How well do first-principles methods describe NaPO3 (Pnma)?

### Volume
| source | value | notes |
|---|---|---|
| r2SCAN | 13.32 Å³/atom | calculated |
| experiment | 13.46 Å³/atom | diffraction |

### Density
| source | value | notes |
|---|---|---|
| r2SCAN | 2.54 g/cm³ | calculated |
| experiment | 2.49 g/cm³ | anhydrous |

### Formation energy
| source | value | notes |
|---|---|---|
| r2SCAN | -2.401 eV/atom | calculated |
| experiment | -873 kcal/mol for (NaPO3)3, or -2.52 eV/atom | formation enthalpy, 298 K |
| experiment | -878.6 kcal/mol for (NaPO3)3, or -2.54 eV/atom | formation enthalpy, 298 K |